{"compound": "tetragonal Ti5Ru4Ga", "space_group": "P4/mmm", "system": "neutral ruthenium-on-gallium antisite (Ru_Ga), vs. pure elements, 40 atoms/cell", "method": "r2SCAN meta-GGA", "defect formation energy [eV]": -0.92}
{"compound": "Sn2PbGeSeTe3", "space_group": "Pm", "method": "DFT (PBEsol)", "atomic volume [Å³ per atom]": 29.6}
{"compound": "hexagonal Zr3Au3Cu2", "space_group": "P-62m", "method": "r2SCAN+D3(BJ)-ATM", "atomic volume [Å³ per atom]": 17.8}
{"compound": "tetragonal ZrPt5Zn4", "space_group": "P4/mmm", "method": "DFT (PBEsol)", "average DOS within approximately ±0.4 eV of the Fermi level [states/eV per atom]": 0.352}
{"compound": "hexagonal TiAl2", "space_group": "P6_3/mmc", "system": "(10-10) surface, 8.8 Å thick film", "method": "r2SCAN meta-GGA", "surface energy σ [J m⁻²]": 1.65}
{"compound": "monoclinic Sc3Ti2TaN6", "space_group": "C2/m", "system": "neutral scandium-on-titanium antisite (Sc_Ti), vs. pure elements, 36 atoms/cell", "method": "r2SCAN meta-GGA", "defect formation energy [eV]": -0.54}
{"compound": "orthorhombic Ba3PtAs4", "space_group": "Immm", "system": "neutral barium vacancy (V_Ba) (8-fold site), vs. pure elements, 40 atoms/cell", "method": "r2SCAN+D3(BJ)", "remark": "doubtful", "defect formation energy [eV]": 3.77}
{"compound": "monoclinic SiSn", "space_group": "Cm", "system": "tin-site antimony (Sb_Sn) (site 5 of 5), site fraction 1/15", "method": "r2SCAN meta-GGA", "remark": "doubtful", "energy of substitution [eV]": 0.78}
{"compound": "tetragonal LaAu2Ag2", "space_group": "I4/mmm", "system": "(101) surface, 11.5 Å thick film", "method": "optB88-vdW", "average DOS within approximately ±0.2 eV of the Fermi level [states/eV per atom]": 0.464}
{"compound": "tetragonal HfNi2Si2", "space_group": "I4/mmm", "system": "nickel-site antimony (Sb_Ni), site fraction 1/10", "method": "DFT (PBEsol)", "energy of substitution [eV]": 4.10}
{"compound": "monoclinic BaAgI3", "space_group": "C2/m", "method": "optB88-vdW", "remark": "doubtful: it includes the strain energy of another functional's geometry", "enthalpy of formation [eV atom⁻¹]": -1.50}
{"compound": "wolframite-type nickel molybdate", "system": "molybdenum-site bismuth (Bi_Mo), site fraction 1/8", "expt.": "undoped NiMoO4 (P2/c): band gap 1.7 eV (polycrystal, 295 K, optical reflectance edge)", "method": "HSE06 hybrid DFT", "remark": "not the ground state", "calculated max. energy gap near EF [eV]": 1.964, "calculated electronic gap between occupied and empty levels [eV]": 0.000, "total spin moment ms of the cell [μ_B]": 15, "maximum local spin moment [μ_B]": 1.726}
{"compound": "monoclinic HgZnSSe", "space_group": "Cm", "system": "neutral sulfur-on-selenium antisite (S_Se) (site 3 of 3), supercell of 48 atoms", "method": "B1WC", "calculated max. energy gap near EF [eV]": 0.689, "calculated electronic gap between occupied and empty levels [eV]": 0.689}
{"compound": "rhombohedral CaCu2Si", "space_group": "R-3m", "method": "PET-OMat-S (machine-learned potential)", "atomic volume [Å³ per atom]": 18.0}
{"compound": "Pt2Cu", "system": "slab model of the (001) surface, about 11 Å thick, with aluminum in place of the outermost platinum", "method": "r2SCAN meta-GGA", "average DOS within approximately ±0.2 eV of the Fermi level [states/eV per atom]": 0.525}
{"compound": "monoclinic InAl2P3", "space_group": "C2/m", "method": "DFT (PBEsol)", "atomic volume [Å³ per atom]": 22.4}
{"compound": "hexagonal Zr6SnBi2", "space_group": "P-62m", "system": "(10-10) surface, 20.0 Å thick film", "method": "AM05", "work function [eV]": 3.13}
{"compound": "trigonal TlCdSbBr6", "space_group": "P312", "system": "(11-20) surface, 7.1 Å thick film", "method": "DFT (PBEsol)", "electron affinity χ [eV]": 3.77}
{"compound": "orthorhombic BaCu4Se3", "space_group": "Cmcm", "method": "DFT (PBEsol)", "average DOS within approximately ±0.4 eV of the Fermi level [states/eV per atom]": 0.084}
{"compound": "trigonal Mo2CrRuN4", "space_group": "P-3m1", "system": "(10-10) surface, 4.9 Å thick film", "method": "DFT (PBEsol)", "remark": "doubtful: the reference from which the result counts may be unsound", "surface energy σ [J m⁻²]": 1.45}
{"compound": "monoclinic niobium pentoxide", "space_group": "C2/m", "method": "HSE06 hybrid DFT", "remark": "doubtful: a label or description may not fit the structure that was computed", "bulk modulus B0 [GPa]": 66}
{"compound": "Pb2CdS3", "space_group": "Immm", "system": "(100) surface, 6.0 Å film", "method": "WC", "remark": "doubtful: it includes the strain energy of another functional's geometry", "surface energy σ [J m⁻²]": 0.82}
{"compound": "α-Bi2SeO5", "system": "neutral xenon at an interstitial site (Xe_i), vs. pure elements, 32 atoms/cell", "method": "r2SCAN+D3(BJ)", "defect formation energy [eV]": 3.73}
{"compound": "Rb2AlInAs2O", "space_group": "P1", "method": "HSE06 hybrid DFT", "lattice parameter a [Å]": 12.42, "lattice parameter b [Å]": 4.170, "lattice constant c [Å]": 8.207, "ρ_calc [g cm⁻³]": 4.333, "mean nearest-neighbor separation [Å]": 2.445, "average Al nearest-neighbor distance [Å]": 1.738}
{"compound": "cubic vanadium", "space_group": "Fd-3m", "system": "(001) surface, 8.0 Å thick film", "expt.": "V (bcc, Im-3m): mean surface energy 2.5 J/m²", "method": "EAM (force field)", "surface energy σ [J m⁻²]": 2.40}
{"compound": "Mg2SiO4", "space_group": "Cmc21", "system": "Zr substituting for Mg (4-fold site), 1 in 12", "method": "r2SCAN meta-GGA", "remark": "doubtful", "maximum local spin moment [μ_B]": 0.925}
{"compound": "rhombohedral zinc hexafluorotitanate", "space_group": "R-3", "system": "(11-20) surface, 13.3 Å thick film", "method": "r2SCAN meta-GGA", "remark": "doubtful: it includes the strain energy of another functional's geometry", "surface energy σ [J m⁻²]": 0.84}
{"compound": "CrMn2Ni", "space_group": "Fm-3m", "system": "Co substituting for Ni, 1 in 8", "method": "PBEsol+DMFT", "largest lasting magnetic moment of any d shell in the paramagnetic regime [μ_B]": 1.866, "instantaneous d-shell moment (maximum over sites) [μ_B]": 2.666}
{"compound": "orthorhombic Sr3Sn2O7", "space_group": "Cmcm", "system": "tin-site copper (Cu_Sn), site fraction 1/4", "method": "r2SCAN-L", "remark": "doubtful: it includes the strain energy of another functional's geometry", "energy of substitution [eV]": 5.12}
{"compound": "rhombohedral Pt3In4", "space_group": "R-3m", "system": "neutral platinum self-interstitial (Pt_i), supercell of 28 atoms", "method": "r2SCAN meta-GGA", "maximum host-atom displacement Δr_max [Å]": 0.213}
{"compound": "tetragonal Sr2Au4ZnAl3", "space_group": "P-4m2", "system": "gold-site silver (Ag_Au) (site 2 of 3), x_Ag = 5%", "method": "r2SCAN meta-GGA", "lattice parameter a [Å]": 4.533, "lattice constant c [Å]": 10.38, "⟨dNN⟩ (dopant site, 4-fold coordination) [Å]": 2.672, "volume change per atom [%]": 0.132}
{"compound": "MgHf2C", "space_group": "R-3m", "system": "(11-20) surface, 9.8 Å film", "method": "HSE06 hybrid DFT", "work function [eV]": 3.35}